{"formula": "monoclinic Co3Se4", "sg": "C2/m", "xc": "r²SCAN", "E_f [eV atom⁻¹]": -0.30, "observed": "Co0.75Se (alloy, γ): formation enthalpy = -71.4 kJ/mol (873 K result recalculated to 298 K with estimated heat capacity, isopiestic vapour pressure)"}
{"formula": "Hg2ThOF6", "sg": "Fd-3m", "xc": "r²SCAN", "E_f [eV atom⁻¹]": -2.69}
{"formula": "orthorhombic Be2SiO4", "sg": "Imma", "xc": "r²SCAN", "E_f [eV atom⁻¹]": -2.80, "observed": "Be2SiO4 (phenacite, R-3): formation enthalpy = -2143 kJ/mol (298 K)"}
{"formula": "defect chalcopyrite CdAl2Se4", "sg": "I-4", "xc": "HSE06", "E_f [eV atom⁻¹]": -0.96}
{"formula": "Sr3As2S", "sg": "P-62m", "xc": "GGA-PBE", "E_f [eV atom⁻¹]": -1.33}
{"formula": "LiZnSbO4", "sg": "Imma", "xc": "r²SCAN", "E_f [eV atom⁻¹]": -1.76}
{"formula": "tetragonal AlSrBO4", "sg": "I-4", "xc": "r²SCAN", "E_f [eV atom⁻¹]": -3.09}
{"formula": "rhombohedral YLiBr", "sg": "R-3m", "xc": "r2SCAN+D4", "E_f [eV atom⁻¹]": -0.96}
{"formula": "Sc4CF6", "sg": "P42/nmc", "xc": "r²SCAN", "E_f [eV atom⁻¹]": -3.18}
{"formula": "monoclinic WLaBO6", "sg": "P21", "xc": "GGA-PBE", "E_f [eV atom⁻¹]": -2.69}
{"formula": "orthorhombic Te4O11F2", "sg": "C2221", "xc": "r²SCAN", "E_f [eV atom⁻¹]": -1.04}
{"formula": "rhombohedral LuLi3F6", "sg": "R-3", "xc": "r²SCAN", "E_f [eV atom⁻¹]": -3.57}
{"formula": "triclinic ReRbN3Cl5", "sg": "P-1", "xc": "r2SCAN+rVV10", "E_f [eV atom⁻¹]": -0.96}
{"formula": "hexagonal PdRu2V", "sg": "P63/mmc", "xc": "r²SCAN", "E_f [eV atom⁻¹]": 0.00}
{"formula": "cubic Al3Zr", "xc": "r²SCAN", "E_f [eV atom⁻¹]": -0.50, "observed": "Al3Zr (D023 tetragonal (tI16), I4/mmm): formation enthalpy = -206.4 kJ/mol (298 K, solution calorimetry in liquid Al)"}
{"formula": "tetragonal TcRbF5", "sg": "P4/mmm", "xc": "HSE06+D3", "E_f [eV atom⁻¹]": -2.58}
{"formula": "orthorhombic Mn3W3B4", "sg": "Amm2", "xc": "r²SCAN", "E_f [eV atom⁻¹]": -0.40}
{"formula": "monoclinic Sr3Li4Ge2N6", "sg": "C2/m", "xc": "GGA-PBE", "E_f [eV atom⁻¹]": -0.57}
{"formula": "monoclinic ZrNa2S3", "sg": "C2/m", "xc": "rev-vdW-DF2", "E_f [eV atom⁻¹]": -1.53}
{"formula": "KBeH3", "sg": "Pm-3m", "xc": "r²SCAN", "E_f [eV atom⁻¹]": -0.04}
{"formula": "monoclinic HfSrK2O4", "sg": "P2/c", "xc": "r²SCAN", "E_f [eV atom⁻¹]": -2.81}
{"formula": "monoclinic Cr4Na3O12", "sg": "C2", "xc": "r2SCAN+U", "E_f [eV atom⁻¹]": -1.92}
{"formula": "tetragonal Hg2GeSe4", "sg": "I-4", "xc": "r²SCAN", "E_f [eV atom⁻¹]": -0.29}
{"formula": "orthorhombic Ga3CoSm2", "sg": "Pmm2", "xc": "r²SCAN", "E_f [eV atom⁻¹]": -0.54}